Calculated properties

Experimentally, HfCoSb (F-43m) has a Young's modulus of 192 GPa (half-Heusler, polycrystal, spark plasma sintered, PEM). At the BLYP level, half-Heusler HfCoSb shows an effective isotropic shear modulus μ of 70.3 GPa, an orientation-averaged Young's modulus of 177 GPa, an aggregate Poisson's ratio of 0.261, an elastic modulus C11 of 234 GPa, an elastic modulus C12 of 68.3 GPa and an elastic modulus C13 of 68.3 GPa.
As measured, LuN (Fm-3m) has a volume of 13.53 Å³/atom (diffraction). At the r2SCAN+D4 level, rocksalt LuN shows an atomic volume of 13.2 A^3/atom.
At the DFT (r2SCAN) level, alpha-SrSiO3 shows a calculated E_gap of 5.35 eV.
According to r2SCAN-L, Zn2P2S6 (C2/m) has an enthalpy of formation of -0.48 eV atom⁻¹.
Experiment gives ZrZn2 (Fd-3m) a formation enthalpy of -148 kJ/mol (298 K). According to r2SCAN+D3, MgCu2-type ZrZn2 has an enthalpy of formation of -0.38 eV atom⁻¹.
At the optB88-vdW level, spinel FeV2O4 shows an enthalpy of formation of -2.17 eV atom⁻¹.
In experiments on CoPt3 (Pm-3m), the ordered moment is 1.64 μB (L1_2 ordered, for Co, bulk, chemically ordered, polarized neutron scattering) and the ordered moment is 0.26 μB (L1_2 ordered, for Pt, bulk, chemically ordered, polarized neutron scattering). According to DFT (LDA), L12 CoPt3 has a spin contribution to the Co magnetic moment of 1.80 Bohr magnetons and a spin contribution to the Pt magnetic moment of 0.27 Bohr magnetons.
At the hybrid DFT (HSE06) level, orthorhombic Ga2SnGeS6 (Fdd2) shows a calculated E_gap of 2.11 eV.